First-principles data

compound; symmetry; system; functional; result; experiment
monoclinic WO3; P21/c; on the r2SCAN structure; DD-RSH-CAM with spin-orbit coupling; calculated band gap 3.69 eV; band gap = 2.6 eV
Cs3Sb2Br9; P-3m1; -; HSEsol; "lattice constant a 7.885 Å; lattice constant c 9.650 Å"; a = 7.896, c = 9.699 Å (trigonal layered halide perovskite, synchrotron powder XRD)